Calculated properties

Crystal; Symmetry; Method; Result; lab value
ferroelectric lithium tantalate; No. 161; MACE-MPA-0+D3(BJ) (machine-learned potential); "C44 96.31 GPa; Poisson's ratio (Hill) 0.216; polycrystalline longitudinal elastic wave velocity v_l 5.781 km/s; v_t (polycrystal) 3.478 km/s; Debye temperature Θ_D from the average sound velocity 521.8 K"; C44 94 GPa (single crystal, 298 K), Poisson's ratio 0.207 (trigonal, 298 K, Hill average of measured adiabatic single-crystal elastic constants), longitudinal speed of sound 6.19 km/s, transverse speed of sound 3.6 km/s, Debye temperature 504 K (single crystal, from elastic constants, tantalum-rich crystal, from measured elastic constants)
O8SiTiZr2; No. 119; MACE-MPA-0 (machine-learned potential); "C44 53.69 GPa; maximum zone-centre vibrational frequency of the computational cell 900.6 cm⁻¹; Poisson's ratio (Hill) 0.337; polycrystalline longitudinal elastic wave velocity v_l 8.082 km/s; v_t (polycrystal) 4.012 km/s; Debye temperature Θ_D from the average sound velocity 584.4 K"; -
AsNa3Se4; No. 114; PBEsol; C44 5.54 GPa; -
Al4Cu2Ni; No. 160; EAM (force field); C44 29.72 GPa; -
TaNb2V3N6; P-6m2; PET-OMAD-S (machine-learned potential); C44 206.9 GPa; -
O8Rb3Ta; No. 121; r2SCAN; "C44 10.92 GPa; Poisson's ratio (Hill) 0.301; polycrystalline longitudinal elastic wave velocity v_l 3.437 km/s; v_t (polycrystal) 1.834 km/s; Debye temperature Θ_D from the average sound velocity 238.5 K"; -
AlGaNP; No. 156; PET-OMat-S+D3(BJ) (machine-learned potential); "C44 43.93 GPa; Poisson's ratio (Hill) 0.287; Vickers hardness predicted by an empirical model 8.081 GPa; polycrystalline longitudinal elastic wave velocity v_l 6.872 km/s; v_t (polycrystal) 3.753 km/s; Debye temperature Θ_D from the average sound velocity 500.0 K"; -
Al2BaO6Ti; No. 148; PBE; "C44 22.54 GPa; maximum zone-centre vibrational frequency of the computational cell 639.8 cm⁻¹; Poisson's ratio (Hill) 0.294; polycrystalline longitudinal elastic wave velocity v_l 6.681 km/s; v_t (polycrystal) 3.609 km/s; Debye temperature Θ_D from the average sound velocity 499.2 K"; -
MgO5Zn4; No. 160; SevenNet-0+D3(BJ) (machine-learned potential); "C44 31.94 GPa; Poisson's ratio (Hill) 0.372"; -
InN6Sc2Y3; No. 156; PET-OMat-S+D3(BJ) (machine-learned potential); C44 105.1 GPa; -
N2TaV; No. 187; PBEsol; "C44 254.8 GPa; Poisson's ratio (Hill) 0.210; polycrystalline longitudinal elastic wave velocity v_l 7.863 km/s; v_t (polycrystal) 4.766 km/s; Debye temperature Θ_D from the average sound velocity 738.6 K"; -
AsNbPTa; No. 156; MACE-MPA-0 (machine-learned potential); "C44 142.0 GPa; Poisson's ratio (Hill) 0.256; polycrystalline longitudinal elastic wave velocity v_l 5.826 km/s; v_t (polycrystal) 3.335 km/s; Debye temperature Θ_D from the average sound velocity 434.7 K"; -
lonsdaleite (carbon); -; PBEsol; "C44 461.9 GPa; Poisson's ratio (Hill) 0.077; polycrystalline longitudinal elastic wave velocity v_l 18.12 km/s; v_t (polycrystal) 12.27 km/s; Debye temperature Θ_D from the average sound velocity 2239 K"; "C (Fd-3m): longitudinal speed of sound 18.15 km/s (295 K, Voigt-Reuss-Hill average of measured elastic constants); C (diamond, Fd-3m): Poisson's ratio 0.07 (CVD), transverse speed of sound 12.8 km/s, Debye temperature 1860 K (approximate value)"
Ge3N8Sn3; No. 174; PET-MAD-S 1.6 (machine-learned potential); "C44 46.79 GPa; maximum zone-centre vibrational frequency of the computational cell 852.0 cm⁻¹"; -
Ga2TeSe; P-6m2; r2SCAN+D3(BJ); "C44 9.42 GPa; Poisson's ratio (Hill) 0.232"; -
Bi2SSeTe; No. 160; PET-OMat-S+D3(BJ) (machine-learned potential); "C44 20.17 GPa; Poisson's ratio (Hill) 0.277"; -